Calculated properties

At the rSCAN level, the Au_Hg defect (site 3 of 3) in MgCd₃Hg₃S₇ (Cm, no. 8) (16.7% Au substitution) shows a calculated largest eigenvalue gap in the neighborhood of the Fermi level of 0.764 eV and a calculated HOMO-LUMO energy gap ΔE_HL of 0.000 eV.

At the HISS+SOC level, the (110) surface of Nb3Rh (Fm-3m) (6.8 Å film) shows a calculated band gap E_g of 0.00 eV. In experiments on bulk Nb3Rh (Pm-3n), the band gap is 0 eV (a metal, no gap).

At the mTASK level, the neutral Rh_In defect in LaRhIn (P31m, no. 157) (simulation box of 27 atoms) shows a mean density of states in a window of roughly ±0.4 eV centred on E_F of 0.618 states/eV per atom.

At the HSE level, Sc₄Tl₃InSe₈ (R3̄m, no. 166) shows a ScInSe₂–ScTlSe₂ mixing energy (R3̄m endmembers as reference) of 0.520 meV/atom.

According to PET-OMat-S+D3(BJ) (machine-learned potential), ZnHg₂Se₃ (P1, no. 1) has a formation energy of -0.27 eV atom⁻¹.

At the M08-SO level, ZrSe₂ (P6₃/mmc, no. 194) shows a calculated largest eigenvalue gap in the neighborhood of the Fermi level of 2.538 eV and a calculated HOMO-LUMO energy gap ΔE_HL of 2.538 eV. Experimentally, ZrSe2 (1T, P-3m1) has a band gap of 1.2 eV.

At the r²SCAN level, Ga₃Al₂P₄Sb (010) (Imm2, no. 44) (film 5.9 angstroms in thickness) (remark: doubtful) shows an electron work function of 4.94 eV.

According to HSE, the neutral In_P defect in InGaPSb (I2₁2₁2₁, no. 24) (32-atom supercell, referenced to the pure elements) (remark: doubtful: it includes the strain energy of another functional's geometry) has a formation energy of 2.20 eV.

According to r²SCAN, fct CoPt has a mean density of states in a window of roughly ±0.4 eV centred on E_F of 0.826 states/eV per atom, an electron spin polarization in an energy window around E_F of -64.54 % and a maximum local spin moment of 2.170 μB. In experiments on it, the ordered moment is 1.7 μB (for Co, on a powder).

At the HISS level, Y₂PtTe (101̄0) (R3̄m, no. 166) (film 10.6 angstroms in thickness) shows a mean density of states in a window of roughly ±0.2 eV centred on E_F of 0.428 states/eV per atom.

At the r²SCAN level, Y2PtSi (Amm2) shows a calculated band gap E_g of 0.00 eV.

According to AM05, the S_B defect in ReB2-type WB₂ (P6₃/mmc, no. 194) (site fraction 1/16) has a mean density of states in a window of roughly ±0.4 eV centred on E_F of 0.241 states/eV per atom.

According to r²SCAN, the neutral Vac_Si defect (site 4 of 5) in SnSi₁₁ (C222, no. 21) (simulation box of 24 atoms) has an average outward displacement of the defect's nearest neighbors of -0.164 angstrom and a displacement d_max of the most displaced host atom of 0.445 angstrom.

At the GGA-PBEsol level, V₈Mo₃ (C2/m, no. 12) shows a mean density of states in a window of roughly ±0.4 eV centred on E_F of 1.185 states/eV per atom, a G_VRH of 48.84 GPa, a modulus of elasticity (Hill average) of 136.3 GPa, a Poisson's ratio (Voigt–Reuss–Hill average) of 0.396, a longitudinal sound speed in the polycrystalline material of 6.045 km/s and a polycrystalline transverse sound velocity of 2.510 km/s.

According to DD-PBE0, the neutral Vac_Ti defect in Zn₂TiO₄ (Fd3̄m, no. 227) (simulation box of 28 atoms) has a calculated largest eigenvalue gap in the neighborhood of the Fermi level of 2.350 eV, a calculated HOMO-LUMO energy gap ΔE_HL of 1.220 eV, a net spin magnetisation per cell of 4 μB and a maximum local spin moment of 0.757 μB. Measurements on undoped Zn2TiO4 (cubic inverse spinel, Fd-3m) find an optical gap of 3.56 eV (direct Tauc plot, phase assigned within multiphase powder, diffuse reflectance Tauc plot).

At the r²SCAN level, ordered PbSe₀.₇₅Te₀.₂₅ (Cmmm, no. 65) shows an a-axis length of 8.862 angstrom, a lattice constant b of 12.54 angstrom and a lattice constant c of 4.433 angstrom.

According to r²SCAN, a (101̄0)-oriented slab of La₃CoAl₃Si₂ (thickness t ≈ 12 Å (ordered-cell indices), Sc substitution at the outermost La sites) has a mean density of states in a window of roughly ±0.2 eV centred on E_F of 0.536 states/eV per atom.

At the GGA-PBEsol level, Au3Ag2Zn2 (C2/m) shows a formation energy of -0.13 eV atom⁻¹.

At the DFT-LDA level, CsRbIn₂As₂O (Cm, no. 8) shows a calculated band gap E_g of 0.70 eV.

According to r²SCAN+rVV10, a sheet of HfZrVS6 (R3) (2 layers) has a net spin moment of 0.11 μ_B/atom.

At the PET-OMat-S (machine-learned potential) level, the neutral Ag_Cu defect (site 2 of 3) in AgCu₇ (Cmmm, no. 65) (32-atom simulation cell, Cu-rich chemical potentials) shows a formation energy of -0.02 eV.

At the HSE level, CsRb₃Au₄O₄ (Imm2, no. 44) shows a Debye temperature derived from elastic moduli of 145.0 K.

At the r²SCAN level, the Fe_Ni defect (site 3 of 4) in Sc₂Ni₉Ga (P4/mmm, no. 123) (site fraction 1/36) shows a ΔE_sub of 0.67 eV.

At the HSE level, the Si_Ga defect (site 2 of 7) in ordered In₀.₁₂₅Ga₀.₈₇₅As (Pm, no. 6) (site fraction 1/14) shows a calculated largest eigenvalue gap in the neighborhood of the Fermi level of 0.661 eV and a calculated HOMO-LUMO energy gap ΔE_HL of 0.000 eV.

At the GGA-PBEsol level, the neutral Li_Sn defect (site 1 of 2) in NaLiSn₂Br₆ (R3, no. 146) (simulation box of 30 atoms) shows an average outward displacement of the defect's nearest neighbors of -0.066 angstrom and a displacement d_max of the most displaced host atom of 0.351 angstrom.

According to rVV10, CaTlTeI (R3m, no. 160) has a frequency of the lowest Γ-point optical mode (negative values denote imaginary frequencies) of 46.99 cm⁻¹.

At the MS-PBEl level, the Cu_S defect in SO₃ (P2₁/c, no. 14) (12.5% Cu substitution) shows a net spin magnetisation per cell of 3 μB and a maximum local spin moment of 1.078 μB.

At the r²SCAN+SOC level, AuInSn (110) (F4̄3m, no. 216) (film 4.7 angstroms in thickness) (remark: doubtful) shows a mean density of states in a window of roughly ±0.2 eV centred on E_F of 0.548 states/eV per atom.

At the r²SCAN+D4 level, InAuSb₂ (P3m1, no. 156) shows a mean density of states in a window of roughly ±0.2 eV centred on E_F of 0.541 states/eV per atom and an avg. Fermi velocity v_F of 6.417 10⁵ m/s.

According to GGA-PBEsol, vanadium substituting for tungsten (next to 8 W) in Ta₄W₅ (I4/mmm, no. 139) (site fraction 1/15) has a mean density of states in a window of roughly ±0.4 eV centred on E_F of 0.720 states/eV per atom.

According to r²SCAN+D3(BJ)-ATM, the neutral Vac_Al defect (site 1 of 2) in ordered Ga₀.₄Al₀.₆As (C2, no. 5) (simulation box of 40 atoms) has a net spin magnetisation per cell of 3 μB and a maximum local spin moment of 0.318 μB.

At the HSE level, the (100) surface of Ta5Au (Cmmm) (5.1 Å film) shows a calculated band gap E_g of 0.00 eV.